First-principles data

According to HSE, Cd<sub>3</sub>ZnSSe<sub>2</sub>Te in Cm, no. 8 (+3% uniaxial strain along [010]) has a volume of 28.2 Å³/atom.

At the GGA-PBEsol level, Sr2IrSnN2 in Pmmm shows a volume of 19.1 Å³/atom.

At the r²SCAN level, RhB in I4<sub>1</sub>md, no. 109 shows a volume of 10.2 Å³/atom.

At the PET-MAD-S 1.6 (machine-learned potential) level, AgCuHf<sub>2</sub> in Cmm2, no. 35 shows a highest zone-centre vibration of the computed cell of 169.7 cm⁻¹ and an energy of mixing from HfCu and HfAg in the P4/nmm structure of 20.08 meV/atom.

According to GGA-PBEsol, In<sub>2</sub>BSb<sub>3</sub> in P3m1, no. 156 has an elastic constant C44 of 21.58 GPa, a Poisson's ratio (Hill average) of 0.321, a Vickers hardness (empirical estimate) of 3.103 GPa, a longitudinal speed of sound in a polycrystal of 3.657 km/s, a transverse speed of sound in a polycrystal of 1.879 km/s and an elastic Debye temperature of 204.4 K.

According to DFT-LDA, ZnMg<sub>3</sub>O<sub>4</sub> in Pm-3m, no. 221 has a calculated smallest direct gap of 3.440 eV.

According to MS0, Al2Ga2GeSb2Te in C2 has a volume of 28.0 Å³/atom.

According to r²SCAN, Cu2CdGeS3Se in Cm has a volume of 20.6 Å³/atom.

At the vdW-DF-cx level, TiAu2 in I4/mmm shows a volume of 16.6 Å³/atom. In experiments on it, the volume is 16.74 Å³/atom (diffraction).

According to r²SCAN, WZn<sub>2</sub>MgN<sub>4</sub> in I-42m, no. 121 has a mean lattice thermal conductivity at 300 K of 38.40 W/(m K), a lattice thermal conductivity across the c axis at 300 K of 37.26 W/(m K), a lattice thermal conductivity along the c axis at 300 K of 40.68 W/(m K) and a mean lattice thermal conductivity at 300 K with a single isotope of each element of 40.19 W/(m K).

At the DFT-LDA level, SnGe<sub>7</sub>Si<sub>4</sub> in P1, no. 1 (+1.6% biaxial strain in the (001) plane) shows a volume of 22.7 Å³/atom.

At the DFT-LDA level, Cs2MoBr6 in Fm-3m shows a density of states within about 0.2 eV of the Fermi level of 0.699 states/eV per atom, a spin polarisation near the Fermi level of 100 % and a largest spin moment on one atom of 1.549 μB.